Calculated properties

Within rev-vdW-DF2, AgTlTeO3 in Iba2 is found to have an average electron effective mass of 0.58 m_0.

Zn2SSe in P-4m2 was studied in r2SCAN meta-GGA, where its calculated smallest valence-to-conduction band gap at the same k-point equals 2.174 eV.

Within PW91, ordered AlP0.5As0.5 in R3m is found to have a volume of 22.1 Å³ per atom.

beta-InSe ((0001) in-plane biaxial strain of -0.8%) was studied in DFT-LDA (remark: without LO-TO splitting), where its highest optical phonon frequency at Γ equals 232 cm⁻¹. When unstrained InSe (P63/mmc) is measured, the highest zone-centre phonon is 226.7 cm⁻¹ (single crystal, Raman).

Within DFT-LDA, a free-standing 2D crystal of BiSbTe3 is found to have an ionization potential of 5.27 eV.

Within DFT (PBEsol), BiGaPAs in Pmm2 is found to have a volume of 27.1 Å³ per atom.

Within DFT (PBEsol), PtNi3GeSi3 in Pm is found to have a DOS within ~0.2 eV of EF of 0.303 states/eV per atom.

RbAuSe in Cmcm ((100) in-plane biaxial strain of +0.8%) was studied in DFT (PBEsol), where its static dielectric constant κ equals 9.3.

In2GaAlO6 in P-6m2 (ε_biax = +1% in the (0001) plane, all other strains zero) was studied in DFT (PBEsol), where its calculated smallest valence-to-conduction band gap at the same k-point equals 1.955 eV.

Within DFT (PBEsol), CdNaO2 in P4/mmm is found to have a lowest q = 0 optical phonon frequency ν_opt (minus sign if imaginary) of 140.1 cm⁻¹.

Within DFT (PBEsol), Cu2GaAlO4 in P-3m1 ((0001) in-plane biaxial strain of -2%) is found to have a strain perpendicular to the (0001) plane of 0.759 %.

α-Sn in Fd-3m was studied in DFT-LDA, where its DOS within ~0.2 eV of EF equals 0.107 states/eV per atom.

ordered Ge0.25Si0.75O2 in P-4m2 was studied in r2SCAN meta-GGA, where its lattice parameter a equals 5.318 Å, its unit-cell edge length c equals 7.553 Å, its calculated density equals 2.215 g/cm³ and its mean nearest-neighbor separation equals 1.612 Å.

Within DFT (PBE), B20 CoSi in P213 (+4.5% shear strain between [001] and [110]) is found to have a lowest q = 0 optical phonon frequency ν_opt (minus sign if imaginary) of 186.1 cm⁻¹.

Within r2SCAN meta-GGA, Ag2AlGaSe4 in I-4 is found to have an enthalpy of formation of -0.64 eV/atom.

Within DFT (PBEsol), NbNi in P4/nmm (at p = 7.5 GPa) is found to have a DOS within ~0.2 eV of EF of 0.730 states/eV per atom and an average Fermi velocity of 3.647 10⁵ m/s.